Computed values

Calculations on SrPtPb in P213 (+3% biaxial strain in the (001) plane, other dimensions held) with TASK yield a DOS within ~0.4 eV of E$_{F}$ of 0.419 states/eV per atom.
Calculations on Zn$_{2}$AlNO$_{2}$ in Cmc2$_{1}$ with SevenNet-0+D3(BJ) (machine-learned potential) yield a bulk elastic modulus of 151 GPa.
With BEEF-vdW, we obtain for Co$_{4}$Pd$_{3}$ in C2/m (no spin) (remark: doubtful: it includes the strain energy of another functional's geometry) a relative energy (reference: run with ferromagnetic initial moments) of 432.0 meV per Co atom.
Calculations on Mg3Hg4Se2Te5 in R3m with GGA-PBEsol yield a V/N of 32.0 Å^3/atom.
Calculations on ZnPo in F-43m with r²SCAN yield an isotropic aggregate V$_{P}$ of 3.088 km/s, an isotropic aggregate V$_{S}$ of 1.658 km/s and a Debye characteristic temperature from elastic data of 174.3 K.
With DD-r2SCANH+SOC, we obtain for CTe$_{2}$ in Pbcn a calculated E$_{gap}$ of 1.90 eV.
Calculations on Cr$_{5}$B$_{3}$ in I4/mcm (-1.5% biaxial strain in the (001) plane) with r2SCAN+rVV10 yield a DOS within ~0.4 eV of E$_{F}$ of 0.751 states/eV per atom.
Calculations on Ba$_{3}$SnBr$_{2}$ in Immm with r²SCAN yield a formation energy per atom of -1.70 eV per atom.
Calculations on Pd$_{3}$Nb$_{2}$S$_{8}$ in P-3m1 with rVV10 yield a calculated smallest direct gap of 1.192 eV.
With HSE06, we obtain for Sr$_{4}$Al$_{2}$Ge$_{2}$AsP in Pm a lowest photon energy hν with α ≥ 10 μm⁻¹ of 1.357 eV, a reflectance at 589 nm of 35.45 %, a refractive index at 589 nm of 3.546, a refractive index at 193 nm of 1.313 and an extinction coefficient k at 193 nm of 1.820.
Calculations on Cu$_{4}$CdHgBr$_{8}$ in Amm2 with GGA-PBEsol yield a G$_{H}$ of 7.50 GPa, a polycrystalline Young's modulus (Hill) of 19.97 GPa, a median of the optical transition energies of 4.156 eV, a Poisson's ratio ν$_{H}$ in the Hill approximation of 0.331 and an isotropic aggregate V$_{P}$ of 2.335 km/s.
Calculations on Ta$_{4}$Pt$_{5}$Pd in P4/mmm (+4.5% uniaxial strain along [100]) with EAM (force field) yield an energy difference ΔE with respect to the unstrained lattice of 15.70 meV per atom and a uniaxial stress (tension positive) of 5.542 GPa.
With GFN1-xTB (tight binding), we obtain for WSe$_{2}$ in P-6m2 (remark: doubtful: it relaxed to a cell whose proportions differ from the given one's by over 8%) a calculated E$_{gap}$ of 1.78 eV. Measurements on WSe2 (P-6m2) find an optical gap of 1.74 eV (film, 1 layer, 0 K, photoluminescence of the neutral exciton).
With HSE06, we obtain for cubic SrNbO$_{3}$ (at 5 GPa) a calculated E$_{gap}$ of 0.00 eV.
With rMGGAC, we obtain for Re$_{2}$VS$_{4}$Se$_{2}$ in P3m1 (remark: doubtful: the cells may be in different spin or electronic states, so their differences needn't come from the stated change) a net magnetization of 0.03 Bohr magnetons per atom.
Calculations on PbBPO5 in P3121 with GGA-PBEsol yield a calculated smallest direct gap of 4.587 eV.
With TASK, we obtain for Cd6S5Se in R3m a calculated smallest direct gap of 2.244 eV.
Calculations on Sr2TiRuO6 in I4/mmm with r²SCAN yield a net magnetization of 0.20 Bohr magnetons per atom.
Calculations on Sc2CuGa3 in P3m1 with AM05 yield a formation energy per atom of -0.60 eV per atom.
Calculations on Cu6ZnO8 in Fm-3m (-1.5% uniaxial strain along [111]) with r²SCAN yield a V/N of 12.2 Å^3/atom.
With MS0, we obtain for MgAgAlSe$_{3}$ in Cm (-2% uniaxial strain along [010]) a calculated E$_{gap}$ of 1.41 eV.
Calculations on Rb$_{2}$O$_{8}$IBr in I-4m2 with LDA yield a calculated smallest direct gap of 2.612 eV.
With r²SCAN, we obtain for Pb$_{3}$Cd$_{3}$S$_{2}$Te$_{4}$ in P4mm a reflectance at 589 nm of 49.72 %, a refractive index at 589 nm of 4.711, an extinction coefficient k at 589 nm of 2.204, a refractive index at 193 nm of 1.263 and an extinction coefficient k at 193 nm of 1.608.
With GGA-PBEsol, we obtain for Cu$_{2}$CdPbS$_{3}$Te in Cm a DOS within ~0.2 eV of E$_{F}$ of 0.302 states/eV per atom, a G$_{H}$ of 18.09 GPa, a polycrystalline Young's modulus (Hill) of 49.44 GPa, a Poisson's ratio ν$_{H}$ in the Hill approximation of 0.367, an isotropic aggregate V$_{P}$ of 3.806 km/s and an isotropic aggregate V$_{S}$ of 1.747 km/s.